Calculated properties

rSCAN run on hexagonal HfZrSbP in P-6m2, no. 187 finished: density of states within about 0.2 eV of the Fermi energy = 0.228 states/eV per atom
r²SCAN run on LuAgP2 in P4/nmm, on the lattice of LuCuP2 finished: density of states within about 0.2 eV of the Fermi energy = 0.273 states/eV per atom
HSE run on tetragonal KAlSe₂ in I4/mcm, no. 140, -1.2% (001) biaxial strain finished: strong-absorption onset (α = 10 μm⁻¹) = 4.721 eV, reflectivity at 589 nm = 14.27 %, RI at 589 nm = 2.214, extinction coefficient k at 589 nm = 0.000, RI at 193 nm = 2.547, extinction coefficient k at 193 nm = 1.544
PET-OMAD-S (machine-learned potential) run on post-perovskite MgGeO₃ in Cmcm, no. 63 finished: volume = 9 Å^3/atom; vs measured: MgGeO3 (C2/c): volume = 10.88 Å³/atom (293 K, diffraction)
GGA-PBEsol run on rhombohedral V₃Cr₃Sb₂ in R32, no. 155, at 20 gigapascals finished: density of states within about 0.2 eV of the Fermi energy = 0.703 states/eV per atom
GGA-PBEsol run on rhombohedral Sn₂Ge₃Se₂Te₃ in R-3m, no. 166 finished: density of states within about 0.2 eV of the Fermi energy = 0.040 states/eV per atom
GGA-PBEsol run on Y3Fe2Co6Ni in R-3m finished: formation energy per atom = -0.2 eV/atom
vdW-DF run on orthorhombic N₃Cl in Cmc2₁, no. 36, at 2 gigapascals finished: volume = 16 Å^3/atom
MACE-MPA-0 (machine-learned potential) run on tetragonal RuGa₂ in P4/mmm, no. 123 finished: compression modulus = 108 GPa
MACE-MPA-0 (machine-learned potential) run on tetragonal TiFe₂Ga in P4/mmm, no. 123 (remark: without LO-TO splitting) finished: top zone-centre optical mode = 269 cm⁻¹
r²SCAN-L run on tetragonal Co₃Ni₄ in I4/mmm, no. 139, ε_[001] = +2.4%, uniaxial finished: magnetic moment per atom = 1.1 μB per atom
evGW@r²SCAN run on rhombohedral In₄Al₂P₃Sb₂As in R3, no. 146 finished: theoretical VBM–CBM gap = 0.5 eV